Calculated properties

* α-Ge3N4: HSE06 hybrid DFT volume per atom 12.4 A^3/atom
* monoclinic Ag2Zn(SCN)4 in C2/c, no. 15: r²SCAN+rVV10 volume per atom 18.8 A^3/atom [experiment: volume = 19.50 Å³/atom (178 K, diffraction)]